First-principles data

r²SCAN+rVV10 gives Ba₄PdN (space group #12) a volume of 39.9 A^3/atom.
r2SCAN meta-GGA gives Ca5Cu6O12 (space group P2/c) a volume of 12.2 A^3/atom. In the lab, it shows a volume of 12.23 Å³/atom (diffraction).